First-principles data

| crystal | space group | expt. | theory | remark | result |
|---|---|---|---|---|---|
| tetragonal NbSiP | P4/nmm | - | r2SCAN | - | volume 15.2 Å³ per atom |
| perovskite iron(II) titanate | Pnma | FeTiO3 (R-3): volume = 10.53 Å³/atom (diffraction) | r2SCAN+U | - | volume 10.1 Å³ per atom |
| CdCl2-type nickel chloride | R$\bar{3}$m | - | PBE+U+D3 | - | electronic permittivity 3.71; lowest optical vibration at Γ 161 cm⁻¹; highest vibration at Γ, with the longitudinal shift 293 cm⁻¹ |
| Be2CoMnO4 | I-4 | - | r2SCAN | - | density 4.48 g/cm³; cohesive energy 5.55 eV/atom |
| tetragonal Rh$_{4}$SrKAs$_{4}$ | P4/mmm | - | r2SCAN | - | shear modulus 33 GPa; Young's modulus 85 GPa |
| BaYCo2O5 | P4/nmm | BaYCo2O5 (P4/mmm): volume = 12.61 Å³/atom (diffraction) | HSE06 | - | volume 12.6 Å³ per atom |
| CsHgF | Pnma | - | r2SCAN | - | volume 30.4 Å³ per atom |
| Ag2Ni5O12 | P-1 | - | r2SCAN | - | largest atomic moment 0.27 μB; magnetisation 0.11 T; size of the spin polarisation at Fermi level 96 %; lead of parallel spins over the best other order 15 meV per magnetic atom |
| Sr3Sm2Zr4F28 | P21/c | - | PBE0 | 4f levels left out | computed least direct gap 9.03 eV |
| monoclinic Sn$_{2}$Cs$_{2}$S$_{5}$ | C2/c | - | HSE06 | - | computed least direct gap 2.95 eV |
| KCuMnSe2 | I-4m2 | - | r2SCAN+rVV10 | - | computed band gap 1.81 eV |
| orthorhombic Zr$_{2}$Ba$_{3}$S$_{7}$ | Cmcm | - | r2SCAN+rVV10 | - | formation energy -2.21 eV per atom |
| WMo2Br12 | P-31m | - | r2SCAN+rVV10 | - | spin polarisation of a current along its best direction 0.0 %; largest altermagnetic splitting 0.00 eV; mean altermagnetic splitting 0.000 eV |
| Cr7O12 | P1 | - | r2SCAN+U | - | volume 9.9 Å³ per atom |
| Na2Gd3F11 | P1 | - | PBE | - | density 5.24 g/cm³; energy above competing phases 21 meV/atom; cohesive energy 5.34 eV/atom |
| monoclinic ordered LuIBr$_{0.5}$Cl$_{1.5}$ | C2 | - | HSE06 | - | computed band gap 4.49 eV |